{"formula": "Ta4FeRh", "sg": "P4/mcc", "case": "(101) surface, 7.8 Å film", "xc": "r2SCAN", "calculated bandgap energy [eV]": 0.00}
{"formula": "BiLuO₄", "sg": "#13", "case": "(001) face, 8.1 Å film", "xc": "HSE06", "calculated bandgap energy [eV]": 2.46}
{"formula": "AlMn₂Si", "case": "(100)-oriented slab, about 8 Å thick (on the ordered crystal's own axes), with In for the outermost Al", "xc": "HSE06", "calculated bandgap energy [eV]": 0.00}
{"formula": "AuAgN₂O₆", "sg": "#3", "xc": "SCAN+rVV10", "remark": "doubtful: it relaxed to a cell whose proportions differ from the given one's by over 8%", "calculated bandgap energy [eV]": 1.61}
{"formula": "Ra2SrPtO6", "sg": "Fm-3m", "case": "(110) surface, 9.1 Å film", "xc": "HSE03", "calculated bandgap energy [eV]": 0.00}
{"formula": "BaTiO3", "sg": "C2/m", "xc": "r2SCAN", "calculated bandgap energy [eV]": 4.14, "experimental value": "BaTiO3 (tetragonal perovskite): band gap = 3.2 eV (approximate value)"}
{"formula": "NbK₃Se₂Te₂", "sg": "#42", "xc": "PBEsol", "calculated bandgap energy [eV]": 1.22}
{"formula": "ScIrGa", "sg": "P-62m", "case": "(10-10) surface, 18.2 Å film", "xc": "HSE06", "calculated bandgap energy [eV]": 0.00}
{"formula": "HgTeSe2", "sg": "C2/m", "case": "sheet, 2 layers", "xc": "GW (G₀W₀@r2SCAN)", "calculated bandgap energy [eV]": 1.78}
{"formula": "Al₃CuAg₃", "sg": "#107", "case": "(110) face, 10.5 Å film", "xc": "SG4", "calculated bandgap energy [eV]": 0.00}
{"formula": "Zr2IrZn", "sg": "P21/m", "xc": "WC", "calculated bandgap energy [eV]": 0.00}
{"formula": "SnTaSe₄", "sg": "#12", "xc": "TASK", "calculated bandgap energy [eV]": 0.00}
{"formula": "Lu₂Si₂O₇", "sg": "#96", "xc": "r2SCAN+D3(BJ)-ATM", "calculated bandgap energy [eV]": 5.88, "experimental value": "Lu2Si2O7 (C2/m): optical gap = 7.15 eV (10 K, exciton peak in synchrotron VUV luminescence excitation)"}
{"formula": "Ga₂BaSe₄", "sg": "#66", "xc": "HSE06", "calculated bandgap energy [eV]": 2.87}
{"formula": "Cd₂MgTe₃", "sg": "#36", "case": "(110) face, 13.5 Å film", "xc": "GAM", "calculated bandgap energy [eV]": 1.74}
{"formula": "tetragonal H₄NI", "case": "freestanding sheet, 1 layer", "xc": "HISS", "calculated bandgap energy [eV]": 5.77}
{"formula": "RhLaMgSi₂", "sg": "#119", "case": "(100) face, 4.1 Å film", "xc": "HSE06", "calculated bandgap energy [eV]": 0.00}
{"formula": "CoSmGe", "case": "(100)-oriented slab, about 11 Å thick", "xc": "PBEsol", "calculated bandgap energy [eV]": 0.00}
{"formula": "Ge₂ZnO₂Cl₂", "sg": "#2", "xc": "SCAN0", "calculated bandgap energy [eV]": 4.39}
{"formula": "SrMgSn", "sg": "Pnma", "case": "(100) surface, 4.0 Å film", "xc": "HSE06", "calculated bandgap energy [eV]": 0.00}
{"formula": "AlNbO4", "sg": "C2/c", "case": "(010) surface, 15.1 Å film", "xc": "HSE06", "calculated bandgap energy [eV]": 4.28}
{"formula": "KRb₂As", "sg": "#194", "case": "(112̄0) face, 14.6 Å film", "xc": "HSE12s", "calculated bandgap energy [eV]": 0.20}
{"formula": "ZrCuGa", "sg": "P-6m2", "case": "(11-20) surface, 10.4 Å film", "xc": "r2SCAN", "calculated bandgap energy [eV]": 0.00}
{"formula": "Sb₂Te₃", "sg": "#164", "xc": "HSE06+D3(BJ)", "calculated bandgap energy [eV]": 0.57, "experimental value": "Sb2Te3 (phase not stated): band gap = 0.3 eV (approximate value, p-type)"}
{"formula": "In₃P₂As", "sg": "#186", "case": "(101̄0) face, 3.6 Å film", "xc": "HSE06", "calculated bandgap energy [eV]": 2.33}
{"formula": "InNiCoSb", "sg": "#51", "xc": "HSE06", "calculated bandgap energy [eV]": 0.00}
{"formula": "PdMnYSi₂", "sg": "#119", "case": "(100) face, 4.0 Å film", "xc": "HSE06", "calculated bandgap energy [eV]": 0.00}
{"formula": "PdRuYLa", "sg": "#216", "case": "(110) face, 7.4 Å film", "xc": "PBEsol", "calculated bandgap energy [eV]": 0.00}
{"formula": "Sc3O", "sg": "R-3c", "xc": "r2SCAN-L", "calculated bandgap energy [eV]": 0.00}
{"formula": "IrScO₄", "sg": "#14", "xc": "PBEsol", "calculated bandgap energy [eV]": 0.00}
{"formula": "PbClBr", "sg": "#62", "case": "(110) face, 7.8 Å film", "xc": "HISS", "calculated bandgap energy [eV]": 4.56}
{"formula": "Ag4CuIn", "sg": "P4/mmm", "case": "(110) surface, 6.3 Å film", "xc": "PBEsol", "calculated bandgap energy [eV]": 0.00}